DFT results

r2SCAN+D3(BJ) run on InGa7Se7S (P3m1) finished: atomic volume = 25 Å^3/atom
r2SCAN+rVV10 run on MoOBr2 (C2/m), +3.6% biaxial strain in the (100) plane finished: atomic volume = 22 Å^3/atom
DFT-HSE06 run on RbLiPtF6 (P312) finished: theoretical minimum direct band gap = 5.053 eV
RPA@PBEsol run on RhCdTe (F-43m) (remark: doubtful: it includes the strain energy of another functional's geometry) finished: E_form = -0.2 eV/atom
SevenNet-l3i5 (machine-learned potential) run on IrNdSb (I4₁md) finished: wavenumber of the lowest-lying optical phonon at the Brillouin zone centre (negative if imaginary) = 32.45 1/cm
DFT (LDA) run on Au₄PtSc₅ (P4/mmm) (remark: doubtful: it includes the strain energy of another functional's geometry) finished: E_form = -0.9 eV/atom
DFT (LDA) run on Cu3InS6 (Cmmm) finished: theoretical energy gap = 0.0 eV
MACE-MPA-0 (machine-learned potential) run on CuGeSbSe (R3m) finished: wavenumber of the lowest-lying optical phonon at the Brillouin zone centre (negative if imaginary) = 47.99 1/cm
DFT-PBEsol run on Sr3CoBi2O9 (P-3m1) (remark: without LO-TO splitting) finished: highest Γ-point phonon frequency = 593 1/cm
DFT-PBEsol run on cubic TiSnO₃ (Pm-3m), relaxed from Pmmm finished: E_form = -2.3 eV/atom
r2SCAN+rVV10 run on Pt₁₄MoV (Imm2) finished: density of states N(E) averaged over approximately EF ± 0.4 eV = 1.217 states/eV per atom
DFT-r2SCAN run on SrLiZnAs2 (I-4m2) finished: atomic volume = 21 Å^3/atom
MACE-MPA-0 (machine-learned potential) run on SnHg₂Cu₄GeSe₈ (Amm2), shear strain of +2.25% between the [010] and [100] directions finished: E(ε) − E(0) = 0.366 meV atom⁻¹, shear component of the stress tensor = 0.210 GPa
rev-vdW-DF2 run on AuCl₃ (P2₁/c), +1% biaxial strain parallel to (001) finished: atomic volume = 26 Å^3/atom [expt.: unstrained AuCl3 (P21/c): volume 26.81 Å³/atom (diffraction)]
r2SCAN+rVV10 run on C₄H₁₆B₅NO₁₁ (P1), +0.75% biaxial strain parallel to (001) (remark: doubtful) finished: hole effective mass (harmonic mean over directions) = 8.123 m0
SevenNet-l3i5 (machine-learned potential) run on PbCo₄Sc₅ (P4/mmm) finished: atomic volume = 17 Å^3/atom
DFT-r2SCAN run on CoSi2 (C2/m) finished: density of states N(E) averaged over approximately EF ± 0.2 eV = 0.385 states/eV per atom, ΔE relative to I4/mcm = -28.94 meV atom⁻¹
revTPSS run on FeAl₃Ba₂O₈ (P3) finished: magnetization M = 0.4 μB per atom
r2SCAN+D3(BJ) run on β-GaS, uniaxial strain ε = +0.75% along [11-20] finished: effective mass of electrons = 0.45 m0
MS0 run on PtIrBa₂Se₆ (Fm-3m), pressurized to 6 GPa finished: density of states N(E) averaged over approximately EF ± 0.2 eV = 1.021 states/eV per atom
vdW-DF-cx run on InAlPt (P4/nmm) finished: theoretical energy gap = 0.0 eV
CHGNet 0.3.0 (machine-learned potential) run on Fe₅VS₈ (Pm), -0.8% biaxial strain parallel to (001) finished: atomic volume = 16 Å^3/atom
r2SCAN+rVV10 run on CrBrI₂ (Cmcm) (remark: not the ground state) finished: crystallographic density Dx = 4.834 g/cm3, average distance from each atom to its closest neighbor = 2.619 Å, a = 12.19 Å, unit cell dimension b = 6.715 Å, cell parameter along the c axis = 6.475 Å, shortest Cr nearest-neighbor distance = 2.507 Å
DFT-HSE06 run on InAl₇As₇Bi (Cm) finished: atomic volume = 24 Å^3/atom